Computed values

Cu2ZnSnS4 (space group I-42m) by PBEsol → single-crystal elastic constant C44 42.72 GPa, Poisson's ratio (Hill) 0.329, polycrystalline longitudinal sound velocity 5.080 km/s, transverse sound velocity v_t of the polycrystalline aggregate 2.565 km/s, Debye temperature from elastic constants 318.6 K [measured: Cu2ZnSnS4 (I-4): Debye temperature 294 K (polycrystal, calorimetric, relaxation calorimetry)]
CaMoO4 (space group P4/nbm, #125) by PBEsol → single-crystal elastic constant C44 28.59 GPa, Poisson's ratio (Hill) 0.328, polycrystalline longitudinal sound velocity 5.342 km/s, transverse sound velocity v_t of the polycrystalline aggregate 2.701 km/s, Debye temperature from elastic constants 388.0 K [measured: CaMoO4 (I41/a): Poisson's ratio 0.29, longitudinal speed of sound 5.634 km/s (293 K, Hill average from single-crystal elastic constants), Debye temperature 432.8 K (298 K, from elastic constants, Hill average from single-crystal elastic constants, ultrasonic pulse); CaMoO4 (tetragonal, I41/a): transverse speed of sound 3.066 km/s (single crystal, 298 K, Hill average of single-crystal constants, adiabatic, ultrasonic pulse)]
HfPd4Zn5 (space group P4/mmm, #123) by PET-MAD-S 1.6 (machine-learned potential) → single-crystal elastic constant C44 80.67 GPa, Poisson's ratio (Hill) 0.384
Ta3Se12I (space group P4/mnc, #128) by r2SCAN → single-crystal elastic constant C44 0.78 GPa, Poisson's ratio (Hill) 0.342
La4AsTe3 (space group R-3m) by PET-MAD-S 1.6 (machine-learned potential) → single-crystal elastic constant C44 46.32 GPa, Poisson's ratio (Hill) 0.281, polycrystalline longitudinal sound velocity 3.886 km/s, transverse sound velocity v_t of the polycrystalline aggregate 2.144 km/s, Debye temperature from elastic constants 222.3 K
LaPd6Te2 (space group I4mm) by PET-MAD-S 1.6 (machine-learned potential) → single-crystal elastic constant C44 18.64 GPa, Poisson's ratio (Hill) 0.389, polycrystalline longitudinal sound velocity 3.491 km/s, transverse sound velocity v_t of the polycrystalline aggregate 1.486 km/s, Debye temperature from elastic constants 182.8 K
BaSr3Sb2O (space group I4mm, #107) by MACE-MPA-0 (machine-learned potential) → single-crystal elastic constant C44 20.48 GPa, Poisson's ratio (Hill) 0.233, polycrystalline longitudinal sound velocity 3.831 km/s, transverse sound velocity v_t of the polycrystalline aggregate 2.260 km/s, Debye temperature from elastic constants 234.5 K
Ba2AuO2F (space group R-3m, #166) by SevenNet-0+D3(BJ) (machine-learned potential) → single-crystal elastic constant C44 8.60 GPa, Poisson's ratio (Hill) 0.417, polycrystalline longitudinal sound velocity 3.060 km/s, transverse sound velocity v_t of the polycrystalline aggregate 1.155 km/s, Debye temperature from elastic constants 137.1 K